DFT results

When rock-salt ScS [Fm-3m] is calculated with PBEsol, the crystallographic density Dx is 3.753 g/cm3, the avg. NN distance rNN is 2.573 Å, the a is 5.147 Å and the mean distance d_avg of the 6 nearest atoms from the Sc site is 2.573 Å. In experiments on ScS (Fm-3m), the density is 3.59 g/cm³ (pycnometry) and a = 5.172 Å (300 K, powder X-ray diffraction).
We ran PBEsol on γ-titanium aluminide ((1+1) SL) and found that its crystallographic density Dx is 3.940 g/cm3, its avg. NN distance rNN is 2.798 Å, its a is 2.798 Å, its c is 4.030 Å, its average distance from Al to its 12 nearest neighbors is 2.815 Å and its average distance from Ti to its 12 nearest neighbors is 2.815 Å. Measurements on TiAl (tetragonal P4/mmm) find a = 2.826, c = 4.074 Å (phase in multiphase Dy-doped Ti-Al alloy, XRD Rietveld refinement). Measurements on TiAl (γ, tetragonal, P4/mmm) find a density of 3.84 g/cm³.
We ran PBEsol on HfRh3 [Pm-3m] (-2.4% biaxial strain in the (001) plane) and found that its crystallographic density Dx is 14.02 g/cm3, its avg. NN distance rNN is 2.688 Å, its shortest Rh–neighbor distance in the first coordination shell is 2.688 Å, its maximum first-shell Rh–neighbour separation r_max is 2.757 Å and its lattice strain Δd/d0 of the (001) planes is 2.550 %.
We ran PBEsol on ε-titanium hydride and found that its crystallographic density Dx is 3.968 g/cm3, its avg. NN distance rNN is 1.895 Å, its a is 3.177 Å, its c is 4.137 Å and its mean distance d_avg of the 8 nearest atoms from the Ti site is 1.895 Å. Experimentally, TiH2 (I4/mmm) has a density of 3.9 g/cm³ (tetragonal) and a = 4.44 Å (ε, face-centred tetragonal, face-centred tetragonal cell, cathodically formed hydride layer).
When ordered MoSb0.5P0.5 [P-6m2, #187] is calculated with PBEsol, the crystallographic density Dx is 8.689 g/cm3, the avg. NN distance rNN is 2.514 Å, the a is 3.307 Å, the c is 6.952 Å and the mean distance d_avg of the 6 nearest atoms from the Sb site is 2.733 Å.
We ran r2SCAN on NbCuRhAl [P4mm, #99] and found that its crystallographic density Dx is 8.398 g/cm3, its avg. NN distance rNN is 2.597 Å, its a is 2.886 Å, its c is 6.800 Å and its mean distance d_avg of the 13 nearest atoms from the Cu site is 2.756 Å.
We ran PBEsol on wurtzite BAs [P63mc] and found that its crystallographic density Dx is 5.219 g/cm3, its avg. NN distance rNN is 2.064 Å, its a is 3.363 Å, its c is 5.568 Å and its mean distance d_avg of the 4 nearest atoms from the As site is 2.069 Å. When BAs (F-43m) is measured, the density is 5.22 g/cm³.
We ran PBEsol on ordered In0.5Ga0.5N [R-3m, #166] and found that its crystallographic density Dx is 8.031 g/cm3, its avg. NN distance rNN is 2.189 Å, its a is 3.138 Å, its c is 15.46 Å and its mean distance d_avg of the 6 nearest atoms from the In site is 2.298 Å.